HSE06 gives tetragonal Al2S2Te (I4_1md) (with the lattice vectors of Ga2S2Te) a calculated Eg^dir of 3.731 eV.
PET-OMat-S (machine-learned potential) gives rhombohedral KGeP (R3m) (remark: without LO-TO splitting) a highest phonon wavenumber at q = 0 (without LO–TO splitting) of 342 1/cm.
HSE06 predicts that rhombohedral RbIrS2 (R-3m) has a calculated Eg^dir of 2.495 eV.
PBEsol predicts that tetragonal Y4Cu2LiAgC2 (I4/mmm) has a heat of formation of -0.1 eV/atom.
PBEsol gives Z-phase TaCrN an incompressibility of 324 GPa.
LDA predicts that monoclinic BaIn2Te2Se2 (C2) has an average electron effective mass of 0.28 m₀.
HSE06 gives Hf4InGeN2 (P-6m2) (on the lattice of Hf4InSnN2) a density of states within about 0.2 eV of the Fermi energy of 0.322 states/eV per atom.
RS-DDH gives trigonal Cd3HgSe4 (P3m1) (with the lattice vectors of Cd3HgS4) a calculated Eg^dir of 1.242 eV.
r2SCAN gives MgIn2Se2S2 (P1) an average electronic part of the relative permittivity of 5.339 and a zero-frequency electronic refractive index (directional average) of 2.311.
BEEF-vdW predicts that GaSeCl (P21/m) (remark: without LO-TO splitting) has a highest phonon wavenumber at q = 0 (without LO–TO splitting) of 402 1/cm.
vdW-DF gives trigonal ZrAg5O3 (P31m) a density of states within about 0.2 eV of the Fermi energy of 0.160 states/eV per atom.
SevenNet-l3i5 (machine-learned potential) predicts that Zr2CO (P4mm) (remark: without LO-TO splitting) has a highest phonon wavenumber at q = 0 (without LO–TO splitting) of 640 1/cm.
r²SCAN+D3(BJ) predicts that beta-selenium dioxide (-0.8% isotropic strain within the (001) plane) has a distance from oxygen to the furthest atom in its first coordination sphere of 1.804 angstrom.
HSE06 gives Ti6HfV2In3 (Cmmm) a heat of formation of -0.1 eV/atom.
PBEsol predicts that hexagonal BaZnBO3F (P-6) (+3% isotropic strain within the (11-20) plane) has an atomic volume of 14 Å³/atom. Experimentally, unstrained BaZnBO3F (P-6) has a volume of 13.59 Å³/atom (diffraction).
HSE12 predicts that tetragonal Co3SiAl2 (P4/mmm) has a calculated electronic band gap of 0.0 eV.